DFT results

With BLYP+SOC, we obtain for TiAg (P4/nmm) a mean density of states in a window of roughly ±0.2 eV centred on E_F of 0.592 states/eV per atom and an average electron speed at the Fermi level of 3.878 10⁵ m/s.
Calculations on elemental sodium (Na) (No. 229) with WC yield a mean density of states in a window of roughly ±0.2 eV centred on E_F of 0.434 states/eV per atom, an average electron speed at the Fermi level of 11.27 10⁵ m/s, a Drude plasma energy ħω_p averaged over directions of 6.183 eV and a direction-averaged ρλ of 14.05 10⁻¹⁶ Ω m². In experiments on it, the plasma energy is 5.7 eV (by fitting optical data).
With GGA-PBE, we obtain for Al1 Mo3 (No. 123) (remark: doubtful) a mean density of states in a window of roughly ±0.2 eV centred on E_F of 0.875 states/eV per atom and an average electron speed at the Fermi level of 3.316 10⁵ m/s.
Calculations on bcc elemental barium (at 4.5 GPa) with PBEsol+SOC yield a mean density of states in a window of roughly ±0.2 eV centred on E_F of 1.225 states/eV per atom and an average electron speed at the Fermi level of 4.302 10⁵ m/s.
Calculations on B2 PdCu (Pm-3m) (+3% biaxial strain in the (110) plane, other dimensions held) with GGA-PBEsol (remark: doubtful) yield a mean density of states in a window of roughly ±0.2 eV centred on E_F of 0.696 states/eV per atom.
With GGA-PBEsol, we obtain for AlB2-type magnesium diboride a mean density of states in a window of roughly ±0.2 eV centred on E_F of 0.233 states/eV per atom, an average electron speed at the Fermi level of 8.464 10⁵ m/s, a G_H of 125.0 GPa, a polycrystalline Young's modulus (Hill) of 294.8 GPa, an elastic constant C11 of 435.6 GPa and an elastic constant C12 of 56.02 GPa. As measured, it has a shear modulus of 115.3 GPa (ceramic, resonant ultrasound spectroscopy) and a Young's modulus of 272.5 GPa (ceramic, resonant ultrasound spectroscopy).
Calculations on B2 CoGa (No. 221) with GGA-PBEsol yield a mean density of states in a window of roughly ±0.2 eV centred on E_F of 0.591 states/eV per atom, an average electron speed at the Fermi level of 2.620 10⁵ m/s, a Drude plasma energy ħω_p averaged over directions of 4.248 eV and a direction-averaged ρλ of 13.81 10⁻¹⁶ Ω m².
Calculations on diamond cubic elemental tin (+0.75% biaxial strain in the (110) plane) with r²SCAN yield a mean density of states in a window of roughly ±0.2 eV centred on E_F of 0.035 states/eV per atom, a strain energy of 1.106 meV/atom and a mean in-plane stress (negative in compression) of 0.649 GPa.
Calculations on yttrium hexaboride (YB6) (No. 221) (+3% biaxial strain in the (001) plane) with GGA-PBEsol yield a mean density of states in a window of roughly ±0.2 eV centred on E_F of 0.129 states/eV per atom, a strain energy of 25.09 meV/atom and a mean in-plane stress (negative in compression) of 13.04 GPa.
Calculations on titanium monosilicide (TiSi) (No. 225) with GGA-PBE yield a mean density of states in a window of roughly ±0.2 eV centred on E_F of 0.293 states/eV per atom and an average electron speed at the Fermi level of 3.494 10⁵ m/s.
Calculations on Al (Fm-3m) with LDA+SOC yield a mean density of states in a window of roughly ±0.2 eV centred on E_F of 0.407 states/eV per atom and an average electron speed at the Fermi level of 14.16 10⁵ m/s.
Calculations on platinum (Pt) (+1.5% uniaxial strain along [110]) with r²SCAN yield a mean density of states in a window of roughly ±0.2 eV centred on E_F of 1.721 states/eV per atom, an average electron speed at the Fermi level of 4.383 10⁵ m/s, a Drude plasma energy ħω_p averaged over directions of 8.829 eV, a direction-averaged ρλ of 3.682 10⁻¹⁶ Ω m², a strain energy of 1.192 meV/atom and a uniaxial stress (+ tensile, − compressive) of 1.604 GPa. In experiments on unstrained Pt (Fm-3m), the plasma energy is 6.6 eV (300 K, infrared Drude fit).
Calculations on Mo1 N2 Ti1 (No. 187) with WC yield a mean density of states in a window of roughly ±0.2 eV centred on E_F of 0.347 states/eV per atom and an average electron speed at the Fermi level of 2.079 10⁵ m/s.
With revPBE, we obtain for Ag1 Rh2 Ru1 (No. 156) (on the lattice of RuAgCu2) a mean density of states in a window of roughly ±0.2 eV centred on E_F of 1.233 states/eV per atom and an average electron speed at the Fermi level of 3.291 10⁵ m/s.
With optB88-vdW, we obtain for Li1 Na2 (No. 140) a mean density of states in a window of roughly ±0.2 eV centred on E_F of 0.470 states/eV per atom.
Calculations on Heusler TaRu2Ga (No. 225) with GGA-PBEsol yield a mean density of states in a window of roughly ±0.2 eV centred on E_F of 0.056 states/eV per atom, a G_H of 128.9 GPa, a polycrystalline Young's modulus (Hill) of 332.8 GPa, an elastic constant C11 of 431.9 GPa, an elastic constant C12 of 182.7 GPa and an elastic constant C44 of 131.8 GPa.